DFT results

SevenNet-0+D3(BJ) (machine-learned potential) gives C18H10Te4 (P-1, triclinic) a volume of 13.5 Å³/atom.
PET-OMat-S+D3(BJ) (machine-learned potential) predicts that Na5NpO6 (C2/m) (+0.75% biaxial strain in the (100) plane) has a volume of 12.9 Å³/atom. Experimentally, unstrained Na5NpO6 (C2/m) has a volume of 13.07 Å³/atom (298 K, diffraction).
SevenNet-0 (machine-learned potential) gives La2AuHgSi2 (P-6m2) a volume of 24.5 Å³/atom.
PET-OMAD-S (machine-learned potential) predicts that CdAl2Te4 (P-42m, tetragonal) has a volume of 31.7 Å³/atom.
DFT-HSE06 predicts that Fe7Pd9 (I4/mmm) (remark: not the ground state) has a volume of 14.7 Å³/atom.
BEEF-vdW gives Nb3CrAl2C2 (P3m1, trigonal) a volume of 13.8 Å³/atom.
PET-OMAD-S (machine-learned potential) predicts that GaBi (I4/m) has a volume of 25.3 Å³/atom.
DFT-r2SCAN gives CrMn2Ir3 (Amm2) (remark: doubtful: a missing or small moment may come from starting with too little spin, or none) a volume of 12.6 Å³/atom.
SG4 gives Sc2InS (P63/mmc, hexagonal) a volume of 20.3 Å³/atom.
DFT-r2SCAN predicts that ordered Ba0.5Sr0.5PbTe2 (P2/m, monoclinic) has a volume of 38.0 Å³/atom.
DFT-PBEsol gives Zr5Se4 (I4/m, tetragonal) (+2% uniaxial strain along [110]) a volume of 21.6 Å³/atom.
MACE-MPA-0 (machine-learned potential) gives Lu2ScNbO7 (Cm, monoclinic) a volume of 15.5 Å³/atom.
DFT-HSE06 gives ordered CdSe0.8Te0.2 (R3m, rhombohedral) (+1% biaxial strain in the (11-20) plane) a volume of 30.5 Å³/atom.
DFT-HSE06 predicts that Ta5Rh (Cmmm) (+2% uniaxial strain along [100]) has a volume of 17.2 Å³/atom.
MACE-MPA-0 (machine-learned potential) predicts that MgTaCo4Ga2 (P4/mmm, tetragonal) has a volume of 12.8 Å³/atom.
DFT-HSE06 predicts that RbMg4Bi3 (P4/mmm, tetragonal) has a volume of 32.9 Å³/atom.